We ran PBE on Hg1 Pb1 Se2 (space group P3m1) (remark: without LO-TO splitting) and found that its highest-frequency Γ mode without LO–TO splitting is 166 1/cm.

When Hf1 O6 Zn2 Zr1 (space group P4/mmm) is calculated with PBE (remark: without LO-TO splitting), the highest-frequency Γ mode without LO–TO splitting is 780 1/cm.

When Mo1 Se1 Te1 (space group P-6m2) (+3.6% biaxial (0001) strain at constant perpendicular cell length) is calculated with LDA (remark: without LO-TO splitting), the highest-frequency Γ mode without LO–TO splitting is 319 1/cm.

When PbHfO2S (space group P4/mmm) is calculated with PBEsol (remark: without LO-TO splitting), the highest-frequency Γ mode without LO–TO splitting is 455 1/cm.

We ran r2SCAN on C2 Nb1 Ta1 (space group P-3m1) (remark: without LO-TO splitting) and found that its highest-frequency Γ mode without LO–TO splitting is 620 1/cm.

We ran PBE on Li2 Nb2 O7 Pb1 (space group I4/mmm) (remark: without LO-TO splitting) and found that its highest-frequency Γ mode without LO–TO splitting is 763 1/cm.

We ran optB88-vdW on CdI2-type platinum diselenide (remark: without LO-TO splitting) and found that its highest-frequency Γ mode without LO–TO splitting is 213 1/cm.

We ran optB88-vdW on Hf1 Pt1 S4 (space group P2/m) (remark: without LO-TO splitting) and found that its highest-frequency Γ mode without LO–TO splitting is 341 1/cm.

When BaReSbBi (space group I4/mmm) is calculated with MACE-MPA-0 (machine-learned potential) (remark: without LO-TO splitting), the highest-frequency Γ mode without LO–TO splitting is 136 1/cm.

We ran MACE-MPA-0 (machine-learned potential) on B4 Co1 Fe3 (space group Imm2) (remark: without LO-TO splitting) and found that its highest-frequency Γ mode without LO–TO splitting is 772 1/cm.

We ran r2SCAN on W2Mo3 (space group Fmmm) (remark: without LO-TO splitting) and found that its highest-frequency Γ mode without LO–TO splitting is 255 1/cm.

When ZrMoN2 (space group P-3m1) is calculated with SevenNet-0 (machine-learned potential) (remark: without LO-TO splitting), the highest-frequency Γ mode without LO–TO splitting is 606 1/cm.

When h-boron nitride is calculated with rev-vdW-DF2 (remark: without LO-TO splitting), the highest-frequency Γ mode without LO–TO splitting is 1346 1/cm. Measurements on it find a highest zone-centre phonon of 1367 cm⁻¹ (hexagonal, AA' stacking, infrared spectroscopy).

When anti-NiAs-type niobium nitride is calculated with PET-OMat-S (machine-learned potential) (remark: without LO-TO splitting), the highest-frequency Γ mode without LO–TO splitting is 512 1/cm.

We ran LDA on a nanosheet of Ge1 Se2 Sn1 (uniaxial strain ε_xx = +1%, x ∥ shortest lattice vector) (remark: without LO-TO splitting) and found that its highest-frequency Γ mode without LO–TO splitting is 226 1/cm.

When NiAs-type manganese selenide (under uniaxial strain of +1% in the [1-100] direction, other dimensions fixed) is calculated with PBE (remark: without LO-TO splitting), the highest-frequency Γ mode without LO–TO splitting is 193 1/cm.

When CdTe (cadmium telluride) is calculated with PET-OMat-S (machine-learned potential) (remark: without LO-TO splitting), the highest-frequency Γ mode without LO–TO splitting is 129 1/cm. Experimentally, CdTe (F-43m) has a highest zone-centre phonon of 141 cm⁻¹ (Raman scattering).

When In1 Na7 O4 (space group Cmmm) is calculated with SevenNet-l3i5 (machine-learned potential) (remark: without LO-TO splitting), the highest-frequency Γ mode without LO–TO splitting is 329 1/cm.

We ran PBE on TeO2 (space group P43212) (+0.8% biaxial strain in the (001) plane) (remark: without LO-TO splitting) and found that its highest-frequency Γ mode without LO–TO splitting is 727 1/cm. Experiment gives unstrained TeO2 (P43212) a highest zone-centre phonon of 786 cm⁻¹ (single crystal, 85 K, Raman scattering).

We ran PET-OMAD-S (machine-learned potential) on Mo1 Se6 W1 (space group P4mm) (remark: doubtful: it relaxed to a cell whose proportions differ from the given one's by over 8%; without LO-TO splitting) and found that its highest-frequency Γ mode without LO–TO splitting is 359 1/cm.

When In3GaN3As (space group P3m1) (+1.5% shear strain between [0001] and [11-20]) is calculated with GFN1-xTB (tight binding) (remark: without LO-TO splitting), the highest-frequency Γ mode without LO–TO splitting is 450 1/cm.

We ran PBE on PbZrO3 (lead zirconate) (space group Pm-3m) (P = 5 GPa) (remark: without LO-TO splitting) and found that its highest-frequency Γ mode without LO–TO splitting is 564 1/cm.

We ran MACE-MPA-0 (machine-learned potential) on Au1 Bi1 O1 Se1 (space group R3m) (remark: without LO-TO splitting) and found that its highest-frequency Γ mode without LO–TO splitting is 260 1/cm.

When Hf1 S1 Se1 (space group P3m1) ((0001) biaxial strain, ε = +2%) is calculated with optB88-vdW (remark: without LO-TO splitting), the highest-frequency Γ mode without LO–TO splitting is 280 1/cm.

We ran SevenNet-0 (machine-learned potential) on Ba3 O2 Se1 (space group I4/mmm) (remark: without LO-TO splitting) and found that its highest-frequency Γ mode without LO–TO splitting is 291 1/cm.

We ran Tersoff (force field) on wurtzite SiGe (-1% uniaxial strain parallel to [1-100]) (remark: without LO-TO splitting) and found that its highest-frequency Γ mode without LO–TO splitting is 454 1/cm. In experiments on Si0.5Ge0.5 (diamond-type random alloy, Fd-3m), the highest zone-centre phonon is 490 cm⁻¹ (film, 300 K, Raman scattering).

We ran r2SCAN on Cs2 F6 Mo1 Na1 (space group Fm-3m) ((111) biaxial strain, ε = +2.4%) (remark: without LO-TO splitting) and found that its highest-frequency Γ mode without LO–TO splitting is 495 1/cm.

We ran non-SCC DFTB (tight binding) on B1 silicon carbide (+3% biaxial (001) strain at constant perpendicular cell length) (remark: without LO-TO splitting) and found that its highest-frequency Γ mode without LO–TO splitting is 909 1/cm. As measured, unstrained SiC (3-layer polytype, F-43m) has a highest zone-centre phonon of 795 cm⁻¹ (Raman).

When trigonal tellurium (space group P3121) (-1.5% biaxial (10-10) strain at constant perpendicular cell length) is calculated with PBE+D3(BJ) (remark: without LO-TO splitting), the highest-frequency Γ mode without LO–TO splitting is 131 1/cm. As measured, unstrained Te (trigonal, P3121) has a highest zone-centre phonon of 140 cm⁻¹ (300 K, Raman scattering).

We ran PBEsol+D3 on Br6 Cs1 Ge1 Na1 (space group F-43m) (remark: without LO-TO splitting) and found that its highest-frequency Γ mode without LO–TO splitting is 212 1/cm.

When Ga3AlAs2Sb2 (space group Cm) is calculated with SevenNet-0 (machine-learned potential) (remark: without LO-TO splitting), the highest-frequency Γ mode without LO–TO splitting is 304 1/cm.

We ran LDA on Ge3 Si1 (space group P-4m2) (remark: without LO-TO splitting) and found that its highest-frequency Γ mode without LO–TO splitting is 404 1/cm.